Computed values

According to HSE06, anatase titania has a computed min. direct gap of 3.910 eV. When TiO2 (I41/amd) is measured, the smallest direct gap is 3.5 eV (anatase).
At the GW (G0W0 from LDA) level, ScCuS2 in P3m1 (at 6 GPa) shows a computed min. direct gap of 2.662 eV. Experimentally, ScCuS2 (P3m1) at ambient pressure has a smallest direct gap of 2.3 eV (optical absorption).
According to vdW-DF, lanthanum aluminum oxide (LaAlO3) in Imma, No. 74 has a computed min. direct gap of 4.054 eV. As measured, LaAlO3 (R-3c) has a band gap of 5.6 eV (single crystal, optical measurement).
At the PBEsol level, MgCdZnO3 in Cm (+1.5% shear strain between [010] and [001]) shows a computed min. direct gap of 0.815 eV.
At the PBEsol level, InMgRbP2 in P-4m2, No. 115 shows a computed min. direct gap of 0.967 eV.
At the HSE06 level, Li2HgI4 in P-42m shows a computed min. direct gap of 2.610 eV.
At the PBE+D3(BJ) level, Na2CdSnO4 in P-6m2 shows a computed min. direct gap of 0.538 eV.
According to MS2, lithium hydrogen sulfide (LiHS) in Ama2, No. 40 has a computed min. direct gap of 4.122 eV.
At the PBE0@PBE level, Li3AlAs2Mo2O14 in P-1, No. 2 (-1.2% uniaxial deformation along [001]) shows a computed min. direct gap of 5.460 eV.
At the PBE0@PBE level, W4S3Se4Te in Cm, No. 8 (uniaxial ε_[010] = +1.6%, ε⊥ = 0) shows a computed min. direct gap of 2.275 eV.
According to PBEsol, TiGeO4 in Cmmm, No. 65 has a computed min. direct gap of 1.143 eV.
According to GW (G0W0 from PBEsol), lithium indate (LiInO2) in P4/nmm, No. 129 has a computed min. direct gap of 2.643 eV.